Simulation summary

According to PBE, AgBiI4 (Imma) has an electron effective mass of 0.41 m_e.

According to GW (G0W0@LDA), cubic strontium titanium trioxide (+2% (001) biaxial strain) has a calculated E_g^dir of 3.627 eV. Measurements on unstrained SrTiO3 (cubic perovskite, Pm-3m) find a smallest direct gap of 3.75 eV (Γ-Γ).

At the revPBE+D3 level, wurtzite aluminium nitride (under uniaxial strain of -3% in the [112̄0] direction) shows a directionally averaged hole effective mass (harmonic mean) of 0.841 m_e.

At the PBE+U level, monoclinic Al₂Eu₂Er₄Si₇ (C2/m) shows a formation enthalpy of -0.56 eV per atom.

According to PBEsol, kesterite-type copper nickel tin selenide has a length of lattice vector a of 5.540 angstrom, a c of 11.19 angstrom, a ρ of 6.000 g cm⁻³, a mean nearest-neighbour (NN) spacing of 2.353 angstrom, a shortest Sn–neighbor distance in the first coordination shell of 2.615 angstrom and a longest Sn–X distance (X = first-shell neighbor) of 2.615 angstrom. As measured, Cu2NiSnSe4 (I-4) has a = 5.665, c = 11.34 Å (powder X-ray diffraction).

At the r2SCAN level, BaV3O6 (R3m) shows a maximum spin magnetic moment on a single atom of 1.660 μ_B.

According to HSE06, 4H-elemental silicon has a calculated band gap of 1.47 eV. Measurements on Si (crystalline, Fd-3m) find a band gap of 1.1 eV.

According to PBEsol, hexagonal dialuminum triselenide (P6₁) has a formation enthalpy of -0.81 eV per atom. In the lab, Al2Se3 (phase not stated) shows a formation enthalpy of -129 kcal/mol (298 K).

At the PBE level, hexagonal HfWSi₂ (P6̄m2) shows a calculated band gap of 0.00 eV.

At the PBE+D3(BJ) level, trigonal Ga₃InTe₄ (P3m1) (+4.5% (0001) biaxial strain) shows a volume per atom of 33.2 Å³/atom.

According to MACE-MPA-0+D3(BJ) (machine-learned potential), rhombohedral GaTlSeTe (R3m) has a volume per atom of 29.9 Å³/atom.

At the LDA level, trigonal AlGaSc₂N₄ (P3m1) shows an electron effective mass of 0.30 m_e.

According to PBEsol+D3(BJ)-ATM, trigonal In₃P₂As (P3m1) (remark: without LO-TO splitting) has a highest-frequency Γ mode without LO–TO splitting of 332 1/cm.

At the r2SCAN level, hexagonal ZnNaCO₃F (P6̄m2) shows a length of lattice vector a of 4.874 angstrom, a c of 3.804 angstrom, a ρ of 3.551 g cm⁻³, a mean nearest-neighbour (NN) spacing of 1.626 angstrom, a shortest O–neighbor distance in the first coordination shell of 1.285 angstrom and a longest O–X distance (X = first-shell neighbor) of 1.285 angstrom.

According to LDA, TaS2 (P-3m1) (on the lattice of HfS2) has a compression modulus of 28 GPa.

At the HSE03 level, HfO2 (P42/nmc) shows a calculated band gap of 6.04 eV. When HfO2 (phase not stated) is measured, the band gap is 5.6 eV (approximate, gate dielectric).

At the PBE level, cubic Ni₂Hg₃Sb₃ (Pn3̄m) shows a magnetic moment of 0.00 μ_B/atom.

At the PBE+D3(BJ) level, cubic elemental sulfur (Pm3̄m) shows a density of electronic states g(E) within roughly 0.2 eV on either side of the Fermi level of 0.450 states/eV per atom and a mean Fermi speed of 14.88 10⁵ m/s.

At the PBE level, tetragonal Nb₂CaPbO₆ (P4/mmm) shows a volume per atom of 13.4 Å³/atom.

At the PBEsol level, rhombohedral AlGa₃O₆ (R3) shows an electron effective mass of 0.27 m_e.

According to PBE, monoclinic CoPdGeSi (Pm) has a density of electronic states g(E) within roughly 0.2 eV on either side of the Fermi level of 0.320 states/eV per atom.

According to PET-OMAD-S (machine-learned potential), orthorhombic Ti₃HfC₂N₂ (Pmm2) (under uniaxial strain of -1.5% in the [010] direction) has a volume per atom of 10.1 Å³/atom.

According to r2SCAN, orthorhombic red copper oxide (Cmcm) has a ρ of 6.060 g cm⁻³, a mean nearest-neighbour (NN) spacing of 1.856 angstrom, a length of lattice vector a of 3.692 angstrom, a unit-cell parameter b of 7.214 angstrom, a c of 5.889 angstrom and an average of the 5 shortest interatomic distances from the O site of 2.116 angstrom. Experimentally, Cu2O (cubic, Pn-3m) has a density of 6 g/cm³ (298 K).

According to LDA, tetragonal NiPtMn₆N₂ (P4/mmm) (+2.4% (001) biaxial strain) has a strain perpendicular to the (001) plane of -1.069 %.